Calculations on CuPdPtCr in F222, no. 22 with r2SCAN yield a unit-cell edge length a of 5.544 Å, a b-axis lattice constant of 5.549 Å, a c of 7.223 Å, a mass per unit volume of 12.46 g/cm³, a mean distance to the closest neighbouring atom of 2.666 Å and a mean separation ⟨d⟩ between chromium and its 12 closest neighbors of 2.702 Å. Calculations on Ru2MoNb3 in Cmmm, no. 65 (-1.5% biaxial strain in the (001) plane) with r2SCAN yield a unit-cell edge length a of 4.417 Å, a b-axis lattice constant of 13.28 Å, a c of 3.230 Å, a mass per unit volume of 10.11 g/cm³, a mean distance to the closest neighbouring atom of 2.725 Å and a distance from niobium to the closest atom in its first coordination shell of 2.715 Å. Calculations on AuPt2Zn in I-4m2 with r2SCAN yield a unit-cell edge length a of 4.017 Å, a c of 7.657 Å, a mass per unit volume of 17.54 g/cm³, a mean distance to the closest neighbouring atom of 2.775 Å, a distance from zinc to the closest atom in its first coordination shell of 2.775 Å and a distance from zinc to the furthest atom in its first coordination sphere of 2.840 Å. Calculations on ordered Mg0.2Cd0.8S0.4Se0.6 in Imm2, no. 44 (+1.5% biaxial strain in the (001) plane) with r2SCAN yield a unit-cell edge length a of 4.302 Å, a b-axis lattice constant of 4.311 Å, a c of 29.15 Å, a mass per unit volume of 4.760 g/cm³, a mean distance to the closest neighbouring atom of 2.576 Å and a distance from cadmium to the closest atom in its first coordination shell of 2.564 Å. With r2SCAN, we obtain for K2NiF4-type ZrBa2O4 (at 12 GPa) a unit-cell edge length a of 4.083 Å, a c of 13.08 Å, a mass per unit volume of 6.545 g/cm³, a mean distance to the closest neighbouring atom of 2.190 Å, a distance from zirconium to the closest atom in its first coordination shell of 2.042 Å and a distance from zirconium to the furthest atom in its first coordination sphere of 2.093 Å. In the lab, ZrBa2O4 (I4/mmm) at ambient pressure shows a = 4.205, c = 13.587 Å (diffraction). Calculations on TiO2 in Pna2_1, no. 33 (+2% uniaxial strain along [010]) with PBEsol yield a unit-cell edge length a of 5.841 Å, a b-axis lattice constant of 8.500 Å, a c of 5.841 Å, a mass per unit volume of 1.829 g/cm³, a mean distance to the closest neighbouring atom of 1.806 Å and a distance from oxygen to the closest atom in its first coordination shell of 1.806 Å. When unstrained TiO2 (rutile, P42/mnm) is measured, the density is 4.25 g/cm³ (synthetic). Calculations on P in P2/m, no. 10 with r²SCAN+D3(BJ) yield a unit-cell edge length a of 4.485 Å, a b-axis lattice constant of 3.288 Å, a c of 5.565 Å, a mass per unit volume of 2.583 g/cm³, a mean distance to the closest neighbouring atom of 2.208 Å and a β (conventional cell) of 103.9 °. When P (white (cubic), I-43m) is measured, the density is 1.83 g/cm³. With r2SCAN, we obtain for TaPt3 in Pm-3m a unit-cell edge length a of 3.971 Å, a mass per unit volume of 20.32 g/cm³ and a mean distance to the closest neighbouring atom of 2.808 Å. With r²SCAN+D3(BJ), we obtain for ordered InSe0.25S0.75 in Cm, no. 8 (-1% biaxial strain in the (100) plane) a unit-cell edge length a of 16.76 Å, a b-axis lattice constant of 3.877 Å, a c of 6.709 Å, a mass per unit volume of 4.878 g/cm³, a mean distance to the closest neighbouring atom of 2.531 Å and a distance from sulfur to the closest atom in its first coordination shell of 2.512 Å. Calculations on K2Ti2O5 in C2/m with r2SCAN yield a unit-cell edge length a of 11.37 Å, a b-axis lattice constant of 3.783 Å, a c of 6.617 Å, a mass per unit volume of 3.008 g/cm³, a mean distance to the closest neighbouring atom of 2.009 Å and a β (conventional cell) of 99.79 °. Calculations on ordered Mg0.5Zn0.5O in Cmmm, no. 65 (-0.5% biaxial strain in the (001) plane) with r2SCAN yield a unit-cell edge length a of 7.728 Å, a b-axis lattice constant of 7.741 Å, a c of 3.286 Å, a mass per unit volume of 4.112 g/cm³, a mean distance to the closest neighbouring atom of 1.945 Å and a distance from oxygen to the closest atom in its first coordination shell of 1.934 Å. Calculations on CuLaBaO4 in I4mm, no. 107 (+3% biaxial strain in the (001) plane) with r2SCAN yield a unit-cell edge length a of 4.027 Å, a c of 12.42 Å, a mass per unit volume of 6.657 g/cm³, a mean distance to the closest neighbouring atom of 2.135 Å, a distance from copper to the closest atom in its first coordination shell of 1.941 Å and an out-of-plane strain normal to (001) of -3.224 %. With HSE06, we obtain for MnTiF6 in Fm-3m (-2% uniaxial strain along [111]) a unit-cell edge length a of 7.945 Å, a mass per unit volume of 2.873 g/cm³, a mean distance to the closest neighbouring atom of 1.894 Å, a distance from titanium to the closest atom in its first coordination shell of 1.864 Å, a distance from titanium to the furthest atom in its first coordination sphere of 1.864 Å and a mean transverse strain ε_trans of 0.823 %. Experiment gives unstrained MnTiF6 (VF3 type, R-3c) a density of 3.09 g/cm³ (powder, X-ray density). With r2SCAN, we obtain for Cu2Al3 in P-3m1 (+1% uniaxial strain along [11-20]) a unit-cell edge length a of 4.100 Å, a c of 4.986 Å, a mass per unit volume of 4.727 g/cm³, a mean distance to the closest neighbouring atom of 2.456 Å, a distance from copper to the closest atom in its first coordination shell of 2.445 Å and a distance from copper to the furthest atom in its first coordination sphere of 2.877 Å. Measurements on unstrained Cu2Al3 (τ3, P-3m1) find a = 4.106, c = 5.094 Å. Calculations on LaCaNaF6 in P3, no. 143 with r2SCAN yield a unit-cell edge length a of 6.056 Å, a c of 3.758 Å, a mass per unit volume of 4.396 g/cm³ and a mean distance to the closest neighbouring atom of 2.336 Å. With r2SCAN, we obtain for ordered SnS1.5Se0.5 in Ima2, no. 46 (-3% biaxial strain in the (001) plane) a unit-cell edge length a of 7.306 Å, a b-axis lattice constant of 10.23 Å, a c of 7.547 Å, a mass per unit volume of 4.859 g/cm³, a mean distance to the closest neighbouring atom of 2.570 Å and a distance from sulfur to the closest atom in its first coordination shell of 2.551 Å. With r2SCAN, we obtain for Ga2AlBN4 in P-42m (+0.75% biaxial strain in the (001) plane) a unit-cell edge length a of 4.285 Å, a c of 4.222 Å, a mass per unit volume of 4.997 g/cm³, a mean distance to the closest neighbouring atom of 1.752 Å, a distance from boron to the closest atom in its first coordination shell of 1.651 Å and a distance from boron to the furthest atom in its first coordination sphere of 1.651 Å. With r2SCAN, we obtain for ordered Hf0.5Ti0.5NiGe2 in P4mm, no. 99 a unit-cell edge length a of 3.746 Å, a c of 8.631 Å, a mass per unit volume of 8.696 g/cm³ and a mean distance to the closest neighbouring atom of 2.533 Å. Calculations on Be4HgS5 in I-4m2, no. 119 (-3% uniaxial strain along [110]) with r2SCAN yield a unit-cell edge length a of 3.498 Å, a c of 26.43 Å, a mass per unit volume of 4.080 g/cm³, a mean distance to the closest neighbouring atom of 2.154 Å, a distance from beryllium to the closest atom in its first coordination shell of 2.099 Å and a distance from beryllium to the furthest atom in its first coordination sphere of 2.128 Å. Calculations on PbSr3Se4 in P4/mmm, no. 123 (-0.5% biaxial strain in the (001) plane) with r2SCAN yield a unit-cell edge length a of 4.396 Å, a c of 12.54 Å, a mass per unit volume of 5.386 g/cm³, a mean distance to the closest neighbouring atom of 3.108 Å, a distance from strontium to the closest atom in its first coordination shell of 3.108 Å and a distance from strontium to the furthest atom in its first coordination sphere of 3.162 Å. With r2SCAN, we obtain for AlIn5As2Sb4 in P3m1, no. 156 (-1% biaxial strain in the (0001) plane) a unit-cell edge length a of 4.440 Å, a c of 22.13 Å, a mass per unit volume of 5.441 g/cm³, a mean distance to the closest neighbouring atom of 2.694 Å, a distance from aluminum to the closest atom in its first coordination shell of 2.454 Å and a distance from aluminum to the furthest atom in its first coordination sphere of 2.643 Å. With r2SCAN, we obtain for SrAg6F8 in R-3 a unit-cell edge length a of 9.523 Å, a c of 8.954 Å, a mass per unit volume of 6.283 g/cm³ and a mean distance to the closest neighbouring atom of 2.268 Å. Calculations on BeS in P4/nmm with HSE06+D3 yield a unit-cell edge length a of 3.452 Å, a c of 5.371 Å, a mass per unit volume of 2.131 g/cm³, a mean distance to the closest neighbouring atom of 2.107 Å and a mean separation ⟨d⟩ between sulfur and its 4 closest neighbors of 2.107 Å. Experiment gives BeS (cubic, F-43m) a density of 2.36 g/cm³ (298 K). With HSE06, we obtain for ordered Mg0.4Cd0.4Hg0.2Te in R3m, no. 160 (-2.4% biaxial strain in the (0001) plane) a unit-cell edge length a of 4.508 Å, a c of 57.44 Å, a mass per unit volume of 5.480 g/cm³, a mean distance to the closest neighbouring atom of 2.791 Å, a distance from cadmium to the closest atom in its first coordination shell of 2.803 Å and a distance from cadmium to the furthest atom in its first coordination sphere of 2.835 Å.